At the DD-r2SCANH level, Mg2AgInSe4 (I-42m) (under biaxial strain of +1.5% in the (100) plane) shows a calculated lowest direct band-gap energy E_dir of 2.588 eV.
At the DFT-HSE06 level, Ca2LaNbO6 (I4/m) shows a volume of 14.4 Å^3/atom.
According to PET-OMat-S (machine-learned potential), CdGa2Se3Te (P1) has a Voigt–Reuss–Hill shear modulus of 17.62 GPa, an E_Hill of 44.27 GPa, a Poisson's ratio (Voigt–Reuss–Hill average) of 0.257, a polycrystalline longitudinal sound velocity of 3.255 km s⁻¹, an isotropic aggregate VS of 1.863 km s⁻¹ and a θD from elastic constants of 201.0 K.
At the MACE-MPA-0+D3(BJ) (machine-learned potential) level, Cs2LiSb (F-43m) shows a volume of 37.3 Å^3/atom.
According to DFT-r2SCAN, Sr3CuAg2As3 (R32) (-3% biaxial strain in the (10-10) plane, other dimensions held) has a lowest zone-center optical phonon frequency (negative if imaginary) of 70.75 cm⁻¹.
At the vdW-DF3-opt1 level, beta-Ga2O3 (under biaxial strain of +3% in the (010) plane) shows a volume of 11.1 Å^3/atom. Experiment gives unstrained Ga2O3 (C2/m) a volume of 10.44 Å³/atom (273 K, diffraction).
At the DFT-r2SCAN level, HgGa2Se4 (P-42m) shows a formation energy per atom of -0.59 eV per atom.
At the DFT-PBEsol level, ordered Ga1.5Al0.5NP (P3m1) (remark: doubtful) shows a ρab (phonon-limited, 300 K) of 48.62 uOhm cm, a ρc (phonon-limited, 300 K) of 73.94 uOhm cm, an electron-phonon coupling strength λ of 0.204 and an electronic MFP λe (T = 300 K) of 22.79 nm.